* hafnium ruthenium silicide Hf2RuSi2 (C2/m): PET-OMAD-S (machine-learned potential) lowest optical phonon frequency at Γ (imaginary shown as negative) 90.68 cm⁻¹
* strontium zirconium palladium telluride SrZrPdTe3 (P21/m): r2SCAN meta-GGA enthalpy of formation -1.25 eV atom⁻¹
* Nb2Mo3S7Se3 (Cm), neutral sulfur on the molybdenum site (next to 4 S and 2 Se), 45 atoms per supercell: rVV10 density of states N(E) averaged over approximately EF ± 0.4 eV 0.401 states/eV per atom
* Pb2CdSe2Te (P-3m1), neutral hydrogen interstitial defect, 24 atoms per supercell: r2SCAN meta-GGA maximum host-atom displacement 0.358 Å
* La3CuGeS7 (P63): evGW0@r2SCAN calculated largest gap near EF 3.709 eV, calculated energy separation between the highest filled and lowest empty states 3.709 eV; vs experiment: band gap 2.57 eV
* molybdenum vanadium sulfide MoVS4 (Cm): DFT-LDA (remark: doubtful: it includes the strain energy of another functional's geometry) enthalpy of formation -1.07 eV atom⁻¹
* CaCu3SiGe3O12 (R-3): r2SCAN+rVV10 enthalpy of formation -1.86 eV atom⁻¹
* Mg-Zr compound MgZr2 (C2/m), (10-11) facet, t_film = 13.7 Å: DFT-LDA (remark: doubtful: it includes the strain energy of another functional's geometry) surface formation energy 1.41 J/m²
* Zr-Cu-Al compound ZrCu4Al8 (Immm): r2SCAN meta-GGA cell parameter a 5.045 Å, lattice parameter b 8.633 Å, lattice parameter c 8.633 Å
* gamma2-Mn5Al8 (R3m), Ir substituting for Al (next to 9 Al and 3 Mn), 1 in 16: r2SCAN+rVV10 density of states N(E) averaged over approximately EF ± 0.4 eV 0.407 states/eV per atom, spin polarization P close to the Fermi level -29.40 %, net spin magnetization integrated over the cell 29.96 μB, maximum local spin moment 3.421 μB
* hafnium telluride Hf5Te4 (I4/m), indium on the hafnium site (13-fold site), site fraction 1/15: HSE06 hybrid DFT density of states N(E) averaged over approximately EF ± 0.4 eV 0.434 states/eV per atom
* iron boride FeB4 (P63/mmc), (10-10) facet, t_film = 4.9 Å: DFT (PBEsol) E_vac − EF 4.83 eV